Simulation summary

Crystal	Space group	Case	Method	Result	experiment
rhombohedral GaO4YZn	R3m	-	BLYP	electron effective mass m* 0.37 m0	-
rhombohedral FeNiPdPt	R3m	-2% (10-10) biaxial strain	GGA-PBEsol	electronic density of states near the Fermi level (within about 0.2 eV) 1.026 states/eV per atom; avg. Fermi velocity v_F 3.372 10⁵ m/s; spin polarisation in the vicinity of the Fermi level -42.75 %; largest single-site spin moment (m_max) 2.805 μ_B; E(ε) − E(0) 13.13 meV/atom; mean in-plane stress σ_∥ (positive = tensile) -8.106 GPa	-
TiNbCN	R3m	-	vdW-DF	V/N 10.9 Å3/atom	-
hexagonal GaIn2ScTe6	P-6m2	-	GGA-PBEsol	heat of formation -0.30 eV atom⁻¹	-
orthorhombic CoGe2Ni	Pmc21	+0.75% (100) biaxial strain	PET-OMat-S (machine-learned potential)	V/N 13.5 Å3/atom	-
tetragonal Si2W	-	-	LDA	V/N 13.2 Å3/atom	volume 13.48 Å³/atom (diffraction)
monoclinic MgO3Zn2	Cm	uniaxial strain ε = +2% along [010]	revPBE	hole conductivity effective mass (directional harmonic mean) 0.726 m0	-
tetragonal Se4TiZr	I-4m2	+3% (001) biaxial strain	GFN1-xTB (tight binding)	calculated band gap E_g 0.00 eV	-
MoSe4Ta	-	two-dimensional crystal	GGA-PBE	work function φ 5.55 eV	-
orthorhombic NbO4V	Cmmm	+1.5% (001) biaxial strain	GGA-PBEsol	V/N 10.9 Å3/atom	-
tetragonal Ba3O9Pb2Zr	P4/mmm	-	GGA-PBEsol	softest optical mode frequency at q = 0 (negative if unstable) 51.27 cm⁻¹	-
Ge3SiO8	Cmmm	+0.5% biaxial strain in the (001) plane	rigid-ion Morse (force field)	V/N 9.2 Å3/atom	-
SnTiTe4	P-3m1	at 1.5 GPa	LDA	electronic density of states near the Fermi level (within about 0.2 eV) 0.537 states/eV per atom	-
BaSrHf2O6	P4/mmm	+0.5% uniaxial strain along [001]	GGA-PBE	E(ε) − E(0) 0.275 meV/atom; uniaxial tensile stress (negative in compression) 1.446 GPa	-
MgAgAs-type LuNiSb	-	-	LAK	calculated minimum vertical band gap 1.349 eV	-
monoclinic RuSTe	Cm	-	GGA-PBEsol	shortest Te–X distance (X in the first shell) 2.538 Å; maximum first-shell bond length around tellurium 2.862 Å	-